{"formula": "CuGe2PtSr", "sg": "#119", "xc": "DFT (r2SCAN)", "resistivity times mean free path along worst axis [×10⁻¹⁶ Ω m²]": 13.2}
{"formula": "Cu4Pd5Pt", "sg": "#123", "xc": "DFT (r2SCAN)", "electrons per atom (filled shells, Pd 4d)": 9.4, "band centre from the Fermi level (filled shells, Pd 4d) [eV]": -2.61, "electrons per atom (filled shells, Pt 5d)": 9.0, "band centre from the Fermi level (filled shells, Pt 5d) [eV]": -3.03, "electrons per atom (filled shells, Cu 3d)": 9.8, "band centre from the Fermi level (filled shells, Cu 3d) [eV]": -2.14}
{"formula": "ZnPdScO4", "sg": "C2/c", "xc": "DFT (r2SCAN)", "hole mass (normal to the ab plane) [m_e]": 1.6, "hole mass (along b) [m_e]": 6.0, "hole mass (along a) [m_e]": 10}
{"formula": "PbFCl-type FNdS", "xc": "hybrid DFT (HSE06)", "remark": "4f levels left out", "calculated least direct gap [eV]": 2.15, "experiment": "smallest direct gap = 2.68 eV (optical)"}